{"formula": "monoclinic CdSnAsP", "sg": "C2, No. 5", "case": "C2 chemical order, 67% hetero-pairs", "xc": "r²SCAN", "a [Å]": 8.390, "unit-cell parameter b [Å]": 12.21, "c [Å]": 5.936, "ρ [g/cm^3]": 5.209, "average distance from each atom to its closest neighbor [Å]": 2.572}
{"formula": "tetragonal In2Sb4O8BrCl", "sg": "I4/mmm, No. 139", "xc": "r²SCAN", "a [Å]": 5.272, "c [Å]": 17.81, "ρ [g/cm^3]": 6.439, "average distance from each atom to its closest neighbor [Å]": 2.315}
{"formula": "rhombohedral MgReF6", "sg": "R-3, No. 148", "case": "pressure: 10 GPa", "xc": "r²SCAN", "a [Å]": 4.689, "c [Å]": 13.59, "ρ [g/cm^3]": 6.245, "average distance from each atom to its closest neighbor [Å]": 1.927, "average distance from the Re site to its 6 nearest neighbors [Å]": 1.953}
{"formula": "orthorhombic La2Cu2Cd", "sg": "Immm, No. 71", "xc": "GGA-PBEsol", "a [Å]": 4.531, "unit-cell parameter b [Å]": 5.973, "c [Å]": 8.342, "ρ [g/cm^3]": 7.610, "average distance from each atom to its closest neighbor [Å]": 2.775}
{"formula": "monoclinic LiAlSiGeO6", "sg": "P2, No. 3", "case": "(010) plane strained biaxially by -0.5%", "xc": "HSE", "a [Å]": 5.280, "unit-cell parameter b [Å]": 5.653, "c [Å]": 5.317, "ρ [g/cm^3]": 2.776, "average distance from each atom to its closest neighbor [Å]": 1.694, "minimum first-shell distance around Li [Å]": 1.965}
{"formula": "KAlTe2", "sg": "P42/m", "xc": "HSE", "a [Å]": 7.906, "c [Å]": 6.358, "ρ [g/cm^3]": 2.685, "average distance from each atom to its closest neighbor [Å]": 2.843, "minimum first-shell distance around K [Å]": 3.507, "distance from potassium to the furthest atom in its first coordination sphere [Å]": 4.260}
{"formula": "C8H26Al2N4", "sg": "P-1", "case": "-1% biaxial strain in the (001) plane", "xc": "HSE06+D3", "a [Å]": 6.013, "unit-cell parameter b [Å]": 6.765, "c [Å]": 8.576, "ρ [g/cm^3]": 1.185, "average distance from each atom to its closest neighbor [Å]": 1.179, "minimum first-shell distance around C [Å]": 1.090}
{"formula": "rhombohedral Zr4Ru2NiGa", "sg": "R-3m, No. 166", "case": "[0001] axis strained uniaxially by +0.8%", "xc": "r²SCAN", "a [Å]": 4.616, "c [Å]": 22.86, "ρ [g/cm^3]": 8.213, "average distance from each atom to its closest neighbor [Å]": 2.790, "minimum first-shell distance around Ga [Å]": 2.864, "distance from gallium to the furthest atom in its first coordination sphere [Å]": 3.266}
{"formula": "trigonal TeAs2", "sg": "P-3m1, No. 164", "case": "pressure: 1.5 GPa", "xc": "r2SCAN+D3(BJ)", "a [Å]": 3.902, "c [Å]": 16.30, "ρ [g/cm^3]": 6.432, "average distance from each atom to its closest neighbor [Å]": 2.703, "minimum first-shell distance around Te [Å]": 2.781, "distance from tellurium to the furthest atom in its first coordination sphere [Å]": 2.939}
{"formula": "monoclinic Cu2SiS3", "case": "pressure: 5 GPa", "xc": "HSE", "a [Å]": 6.229, "unit-cell parameter b [Å]": 11.03, "c [Å]": 6.187, "ρ [g/cm^3]": 4.126, "average distance from each atom to its closest neighbor [Å]": 2.150, "minimum first-shell distance around S [Å]": 2.070, "experiment": "Cu2SiS3 (low-temperature form, Cc): a = 5.29, c = 10.156 Å (298 K, on the paper's own axes); Cu2SiS3 (low-temperature, Cc) at ambient pressure: density = 3.63 g/cm³"}
{"formula": "TiPt2CoGe2", "sg": "P-6m2", "case": "at 6 GPa", "xc": "GGA-PBEsol", "a [Å]": 4.265, "c [Å]": 5.253, "ρ [g/cm^3]": 12.89, "average distance from each atom to its closest neighbor [Å]": 2.515, "minimum first-shell distance around Co [Å]": 2.462, "distance from cobalt to the furthest atom in its first coordination sphere [Å]": 2.789}
{"formula": "Ba4SiGe3", "sg": "Cm", "case": "-1.6% uniaxial strain along [010]", "xc": "r²SCAN", "a [Å]": 10.19, "unit-cell parameter b [Å]": 8.412, "c [Å]": 6.557, "ρ [g/cm^3]": 5.098, "average distance from each atom to its closest neighbor [Å]": 2.992, "minimum first-shell distance around Ge [Å]": 2.544}
{"formula": "trigonal Ga3Al3N4P2", "sg": "P3m1, No. 156", "xc": "r²SCAN", "a [Å]": 3.352, "c [Å]": 16.71, "ρ [g/cm^3]": 4.166, "average distance from each atom to its closest neighbor [Å]": 2.006, "minimum first-shell distance around Ga [Å]": 1.976, "distance from gallium to the furthest atom in its first coordination sphere [Å]": 2.209}
{"formula": "trigonal MgCd2Zn3S6", "sg": "P3m1, No. 156", "xc": "HSE", "a [Å]": 3.963, "c [Å]": 19.57, "ρ [g/cm^3]": 3.977, "average distance from each atom to its closest neighbor [Å]": 2.404, "minimum first-shell distance around S [Å]": 2.341, "distance from sulfur to the furthest atom in its first coordination sphere [Å]": 2.535}
{"formula": "triclinic C14H6Br2O2", "sg": "P-1, No. 2", "case": "pressure: 8 GPa", "xc": "rVV10", "a [Å]": 6.331, "unit-cell parameter b [Å]": 7.654, "c [Å]": 10.63, "ρ [g/cm^3]": 2.763, "average distance from each atom to its closest neighbor [Å]": 1.253, "minimum first-shell distance around C [Å]": 1.080}
{"formula": "trigonal MgBeZn4Se6", "sg": "P3m1, No. 156", "xc": "r²SCAN", "a [Å]": 3.980, "c [Å]": 19.59, "ρ [g/cm^3]": 4.750, "average distance from each atom to its closest neighbor [Å]": 2.408}
{"formula": "rhombohedral B13P2", "sg": "R-3m, No. 166", "xc": "r²SCAN", "a [Å]": 6.072, "c [Å]": 12.65, "ρ [g/cm^3]": 2.497, "average distance from each atom to its closest neighbor [Å]": 1.764, "experiment": "a = 5.984, c = 11.85 Å (B4C type, rhombohedral, hexagonal axes), density = 2.75 g/cm³ (X-ray)"}
{"formula": "HfZr4N5", "sg": "I4/mmm", "case": "+2.25% biaxial strain in the (110) plane", "xc": "r²SCAN", "a [Å]": 3.254, "c [Å]": 23.39, "ρ [g/cm^3]": 8.227, "average distance from each atom to its closest neighbor [Å]": 2.266, "minimum first-shell distance around Zr [Å]": 2.266, "distance from zirconium to the furthest atom in its first coordination sphere [Å]": 2.375}
{"formula": "monoclinic BaSrNH", "sg": "Cm, No. 8", "case": "(010) plane strained biaxially by +1%", "xc": "r²SCAN", "a [Å]": 6.712, "unit-cell parameter b [Å]": 11.37, "c [Å]": 6.789, "ρ [g/cm^3]": 4.617, "average distance from each atom to its closest neighbor [Å]": 2.652, "minimum first-shell distance around N [Å]": 2.576}
{"formula": "triclinic C6H16O14", "sg": "P-1, No. 2", "xc": "HSE06+D3", "a [Å]": 6.103, "unit-cell parameter b [Å]": 6.915, "c [Å]": 7.209, "ρ [g/cm^3]": 2.003, "average distance from each atom to its closest neighbor [Å]": 1.049, "minimum first-shell distance around H [Å]": 0.971}
{"formula": "monoclinic oxygen", "sg": "C2/m, No. 12", "case": "pressure: 3 GPa", "xc": "r2SCAN+D3(BJ)", "a [Å]": 7.914, "unit-cell parameter b [Å]": 5.705, "c [Å]": 3.934, "ρ [g/cm^3]": 2.636, "average distance from each atom to its closest neighbor [Å]": 1.220, "minimum first-shell distance around O [Å]": 1.219, "experiment": "O2 (solid) at ambient pressure: density = 1.36 g/cm³"}
{"formula": "orthorhombic TaTiIr10", "sg": "Pmmm, No. 47", "case": "(001) plane strained biaxially by -2%", "xc": "r²SCAN", "a [Å]": 3.792, "unit-cell parameter b [Å]": 3.798, "c [Å]": 11.85, "ρ [g/cm^3]": 20.93, "average distance from each atom to its closest neighbor [Å]": 2.684, "minimum first-shell distance around Ti [Å]": 2.683}
{"formula": "NaB6C", "sg": "Amm2", "case": "+1% biaxial strain in the (001) plane", "xc": "HSE", "a [Å]": 4.782, "unit-cell parameter b [Å]": 9.570, "c [Å]": 5.672, "ρ [g/cm^3]": 2.555, "average distance from each atom to its closest neighbor [Å]": 1.755, "minimum first-shell distance around B [Å]": 1.591}
{"formula": "C6Al2Cl10N2S4", "sg": "P-1", "case": "at 1 GPa", "xc": "HSE06+D3", "a [Å]": 6.903, "unit-cell parameter b [Å]": 7.135, "c [Å]": 11.30, "ρ [g/cm^3]": 2.084, "average distance from each atom to its closest neighbor [Å]": 1.754, "minimum first-shell distance around Cl [Å]": 1.675, "experiment": "C6Al2Cl10N2S4 (P-1): a = 7.202, b = 7.229, c = 11.284 Å (293 K, X-ray diffraction, on the paper's own axes)"}
{"formula": "tetragonal lead(IV) oxide", "sg": "I4/m, No. 87", "xc": "r²SCAN", "a [Å]": 11.22, "c [Å]": 3.388, "ρ [g/cm^3]": 7.454, "average distance from each atom to its closest neighbor [Å]": 2.170, "experiment": "PbO2 (β, P42/mnm): density = 9.375 g/cm³ (single crystal)"}
{"formula": "tetragonal Fe6GaIn", "sg": "P4/mmm, No. 123", "xc": "r²SCAN", "a [Å]": 3.763, "c [Å]": 7.326, "ρ [g/cm^3]": 8.317, "average distance from each atom to its closest neighbor [Å]": 2.584}
{"formula": "SiMnSe4", "sg": "C2/m", "case": "+0.5% biaxial strain in the (100) plane", "xc": "rVV10", "a [Å]": 13.13, "unit-cell parameter b [Å]": 3.570, "c [Å]": 6.288, "ρ [g/cm^3]": 5.107, "average distance from each atom to its closest neighbor [Å]": 2.502, "minimum first-shell distance around Se [Å]": 2.500}
{"formula": "Ru3RhCo6", "sg": "P3m1", "xc": "GGA-PBEsol", "remark": "doubtful", "a [Å]": 2.592, "c [Å]": 20.14, "ρ [g/cm^3]": 10.76, "average distance from each atom to its closest neighbor [Å]": 2.475, "minimum first-shell distance around Rh [Å]": 2.568, "distance from rhodium to the furthest atom in its first coordination sphere [Å]": 2.658}
{"formula": "Sr2YBiO2Te3", "sg": "Cm", "case": "-1.2% biaxial strain in the (001) plane", "xc": "HSE", "a [Å]": 14.16, "unit-cell parameter b [Å]": 4.229, "c [Å]": 9.678, "ρ [g/cm^3]": 5.957, "average distance from each atom to its closest neighbor [Å]": 2.488, "minimum first-shell distance around Y [Å]": 2.030}
{"formula": "IrSn4", "sg": "Ccce", "case": "+1% uniaxial strain along [001]", "xc": "r²SCAN", "a [Å]": 6.337, "unit-cell parameter b [Å]": 11.58, "c [Å]": 6.367, "ρ [g/cm^3]": 9.485, "average distance from each atom to its closest neighbor [Å]": 2.759, "minimum first-shell distance around Ir [Å]": 2.759}
{"formula": "orthorhombic Pd2In", "sg": "Pnma, No. 62", "xc": "GGA-PBEsol", "a [Å]": 5.630, "unit-cell parameter b [Å]": 4.172, "c [Å]": 8.263, "ρ [g/cm^3]": 11.21, "average distance from each atom to its closest neighbor [Å]": 2.719}
{"formula": "AsOF", "sg": "P21", "case": "+1% biaxial strain in the (010) plane", "xc": "rev-vdW-DF2", "a [Å]": 4.042, "unit-cell parameter b [Å]": 4.383, "c [Å]": 5.689, "ρ [g/cm^3]": 3.640, "average distance from each atom to its closest neighbor [Å]": 1.813, "minimum first-shell distance around F [Å]": 1.823}